DFT results

BaVF6 in R-3m, (11-20) surface, 11.1 Å film
functional: HSE06
computed energy gap: 2.8 eV

Pt₂CuGa in I4/mmm, (100) surface plane, 6.0 Å slab
functional: r²SCAN
computed energy gap: 0.0 eV

ordered W₀.₂₅Mo₀.₇₅ in Fm3̄m
functional: MS1
computed energy gap: 0.0 eV

Cs3BAs2 in C2/c, (110) surface, 13.5 Å film
functional: r²SCAN
computed energy gap: 1.6 eV
experimental value: bulk Cs3BAs2 (monoclinic): band gap 1.8 eV (single crystal)

TiRhAs in P6̄2m, (101̄0) surface plane, 22.3 Å slab
functional: HSE06
computed energy gap: 0.0 eV

Pd₁₀ZnAg in C2/m
functional: HSE06
computed energy gap: 0.0 eV

SrSc₂S₄ in Cmcm
functional: HSE06
computed energy gap: 1.9 eV

AgZnGaS3 in Cm, (010) surface, 9.5 Å film
functional: r²SCAN
computed energy gap: 2.2 eV

VNbO₄ in Cmm2, (100) surface plane, 9.9 Å slab
functional: optB88-vdW
computed energy gap: 0.0 eV

Li₂BaAs₂ in I4/mmm
functional: HSE06
computed energy gap: 0.6 eV

Sn₂S₃ (tin sesquisulfide) in P2₁/m, two-dimensional (2D) nanosheet, 2 ML
functional: LDA
computed energy gap: 0.8 eV
experimental value: bulk Sn2S3 (Pnma): band gap 1.1 eV (single crystal, 300 K, indirect, XPS and IPES)

BaCuSF (barium copper sulfur fluoride) in P4/nmm, (100) surface plane, 16.1 Å slab
functional: r2SCAN+D4+SOC
computed energy gap: 1.9 eV
experimental value: bulk BaCuSF (P4/nmm): band gap 3.2 eV (optical measurement)